Crystal; Space group; Case; Theory; Remark; Result; measured
Ta2Pt3; I4/mmm; -; PET-OMat-S (machine-learned potential); -; lowest optical phonon frequency at Γ (imaginary shown as negative) 23.86 cm^-1; -
BaHgBiH; P4/nmm; -; r²SCAN; -; electronic DOS in a window of about ±0.2 eV centered on the Fermi energy 0.191 states/eV per atom; -
LiScAuTl; F-43m; -; GW (G0W0@r2SCAN); -; computed minimum vertical band gap 1.200 eV; -
Ta2WSi2; P4/mbm; -; r2SCAN+SOC; -; electronic DOS in a window of about ±0.2 eV centered on the Fermi energy 0.481 states/eV per atom; -
PdTl2F6; Fm-3m; ε_[110] = -1.5%, uniaxial; r²SCAN; without LO-TO splitting; top zone-centre optical mode 591 cm^-1; -
Cr2WRh9; P-3m1; -; GGA-PBEsol; -; formation energy from the elements -0.16 eV atom⁻¹; -
Ba4CaTe5; I4/mmm; (110)-plane biaxial strain: +2.4%; rev-vdW-DF2; -; cell volume per atom 43.2 Å^3/atom; -
Mg4AlSn; P4/mmm; -; GGA-PBEsol; -; formation energy from the elements -0.02 eV atom⁻¹; -
YSi2; P6/mmm; +1.2% uniaxial strain along [1-100]; r²SCAN; -; "length of lattice vector a 4.093 angstrom; lattice parameter c 4.005 angstrom; crystallographic density Dx 4.225 g/cm³; mean nearest-neighbor separation 2.579 angstrom; distance from yttrium to the closest atom in its first coordination shell 3.057 angstrom; maximum distance from Y to its first-shell neighbors 3.128 angstrom"; "unstrained YSi2 (P6/mmm): a = 3.83, c = 4.14 Å (diffraction); unstrained YSi2 (hexagonal, P6/mmm): density 4.265 g/cm³ (X-ray)"
CaCd2Zn2Te5; R3m; ε_[0001] = -1.5%, uniaxial; GGA-PBEsol; -; "E_strain 1.341 meV atom⁻¹; σ_uniaxial (tensile > 0) -0.859 GPa"; -
RbKLiAs; P21/m; -; r²SCAN; doubtful; static εr 11.4; -
Ba2CuO2F; R-3m; (0001)-plane biaxial strain: +1%; r2SCAN+D3(BJ)-ATM; -; cell volume per atom 21.3 Å^3/atom; -
Mg2ZnI6; C2/m; -; HSE06+D3; -; "crystallographic density Dx 4.662 g/cm³; mean nearest-neighbor separation 2.880 angstrom; length of lattice vector a 18.48 angstrom; cell length b 4.117 angstrom; lattice parameter c 8.523 angstrom; β (conventional cell) 106.0 degrees"; -
WCu3; P63/mmc; -; LDA; -; electronic DOS in a window of about ±0.2 eV centered on the Fermi energy 0.672 states/eV per atom; -
K3Au2I; P4/mmm; -; GGA-PBEsol; -; compression modulus 17 GPa; -
Cd4SSeTe2; R3m; (0001)-plane biaxial strain: +1%; Stillinger-Weber (force field); -; lowest optical phonon frequency at Γ (imaginary shown as negative) 41.79 cm^-1; -
Sr2IrGaN; P4/mmm; -; optPBE-vdW; -; formation energy from the elements -0.58 eV atom⁻¹; -
TiVC2; R-3m; -; r²SCAN; -; "electronic DOS in a window of about ±0.2 eV centered on the Fermi energy 0.407 states/eV per atom; Fermi-surface average of vF 4.268 10⁵ m/s; orientationally averaged unscreened plasma frequency 4.868 eV; in-plane Drude plasma frequency 4.802 eV; intraband plasma frequency ωp (E ∥ c) 4.998 eV; product of resistivity and electron mean free path, averaged over directions 10.28 10⁻¹⁶ Ω m²"; -
chalcopyrite LiInTe2; I-42d; (110)-plane biaxial strain: +1.6%; r2SCAN+D3(BJ); -; cell volume per atom 33.2 Å^3/atom; -
GaAlP2; P-4m2; ε_[100] = -1.5%, uniaxial; GGA-PBEsol; -; "lattice parameter c 5.489 angstrom; crystallographic density Dx 3.272 g/cm³; mean nearest-neighbor separation 2.351 angstrom; distance from aluminum to the closest atom in its first coordination shell 2.354 angstrom; maximum distance from Al to its first-shell neighbors 2.363 angstrom; average transverse strain 0.367 %"; -
Ba3Zn2O5; Immm; -; HSE; -; cell volume per atom 16.8 Å^3/atom; -
RbGaH4; F-43m; -; GGA-PBEsol; without LO-TO splitting; top zone-centre optical mode 1792 cm^-1; -
NaPbIrH6; F-43m; -; r2SCAN+rVV10; -; effective mass of electrons 0.48 m₀; -
In2Ga3AlP6; Pmm2; -; r²SCAN; -; "crystallographic density Dx 4.093 g/cm³; mean nearest-neighbor separation 2.397 angstrom; length of lattice vector a 3.956 angstrom; cell length b 11.89 angstrom; lattice parameter c 5.624 angstrom; mean bond length between the P site and its 4 nearest neighbours 2.430 angstrom"; -